First-principles data

## BaCaZn(100) (space group I4mm), 13.5 Å slab
r2SCAN+SOC results
calculated band gap: 0.00 eV

## Ba3SrCu4O6 (space group P1)
DFT-r2SCAN results
calculated band gap: 2.13 eV

## Sc4Sb3S (space group Cmmm)
DFT (LDA) results
calculated band gap: 0.00 eV

## galena (PbS) (space group Fm-3m)
DD-RSH-CAM results
calculated band gap: 0.64 eV
experimental value: band gap 0.4 eV (galena)

## Co5Si(101) (space group P4/mmm), 5.0 Å slab
DFT (LDA) results
calculated band gap: 0.00 eV

## ordered Zn2MgIn0.25Ga0.75 (space group P-1)
HISS results
calculated band gap: 0.00 eV

## BiSeI (space group P21/m)
HSE12 results
calculated band gap: 2.13 eV
experimental value: BiSeI (Pnma): optical gap 1.3 eV (light polarised E parallel to c)

## Mg2RuGa (space group P63/mmc)
DFT-HSE06 results
calculated band gap: 0.00 eV

## ordered Zr0.5Ti0.5V2Ge2 (space group P4/m)
AM05 results
calculated band gap: 0.00 eV

## TiAlNb2C4(010) (space group C2/m), 7.7 Å slab
DFT-PBEsol results
calculated band gap: 0.00 eV

## h-BN
GW (G0W0@HSE06) results
calculated band gap: 6.42 eV
experimental value: band gap 5.97 eV (hexagonal, single crystal)

## PdNi2Zn3, (110) surface slab, roughly 8 angstroms thick
DFT-r2SCAN results
calculated band gap: 0.00 eV

## In2AlPAs2(10-10) (space group P-3m1), 10.0 Å slab
DFT-HSE06 results
calculated band gap: 0.00 eV

## Ga2Al2B2AsP5 (space group C2)
TPSSh results
calculated band gap: 1.29 eV

## scheelite-type CsTcO4(001), 10.4 Å slab
DFT-HSE06 results
calculated band gap: 5.32 eV

## Fe3Ni2 (space group Pmna)
PBEsol+DMFT results
calculated band gap: 0.00 eV

## MgAg2Cu, (110) surface slab, around 11 angstroms thick, outermost silver swapped out for cadmium
DFT-r2SCAN results
calculated band gap: 0.00 eV

## Co2Ru4Ge2Si (space group Amm2)
HISS results
calculated band gap: 0.00 eV

## Ag3Cu7(110) (space group P4/mmm), 4.0 Å slab
DFT-HSE06 results
calculated band gap: 0.00 eV

## ordered Rb0.2K0.8F(100) (space group C2/m), 11.0 Å slab
HISS results
calculated band gap: 6.43 eV

## Ta2Ni3Ge (space group P63/mmc)
DFT-HSE06 results
calculated band gap: 0.00 eV

## Rh3Pt (space group I4/mmm), (100) surface, 5.7 Å film
DFT-HSE06 results
calculated band gap: 0.00 eV

## RuRh, (10-11) surface slab, thickness ≈ 9 Å, indexed as {20-21} in the underlying hexagonal cell
HISS results
calculated band gap: 0.00 eV

## K2PdNiH6 (space group P-3m1), (11-20) surface, 11.2 Å film
DFT-HSE06 results
calculated band gap: 0.00 eV

## Nb5W4Al (space group P4/mmm), (101) surface, 9.5 Å film
DFT-HSE06 results
calculated band gap: 0.00 eV

## ordered Mg0.4Zn0.6S0.2Se0.8(010) (space group Imm2), 8.1 Å slab
HISS results
calculated band gap: 3.57 eV

## chalcopyrite MgSiAs2
mTASK results
calculated band gap: 2.42 eV
experimental value: band gap 1.83 eV

## HfTiS4 (space group C2/m), sheet, 3 layers
HISS results
calculated band gap: 1.57 eV

## CdS (space group Pmmn)
DFT (LDA) results
calculated band gap: 0.93 eV
experimental value: CdS (greenockite, P63mc): band gap 2.4 eV

## wurtzite LiBr(10-10), 7.2 Å slab
DFT-HSE06 results
calculated band gap: 6.12 eV
experimental value: bulk LiBr (NaCl structure, Fm-3m): band gap 7.6 eV

## CoPtCu(110) (space group P4mm), 3.8 Å slab
DFT-r2SCAN results
calculated band gap: 0.00 eV

## Hf5VRu4(110) (space group P4/mmm), 6.8 Å slab
HISS results
calculated band gap: 0.00 eV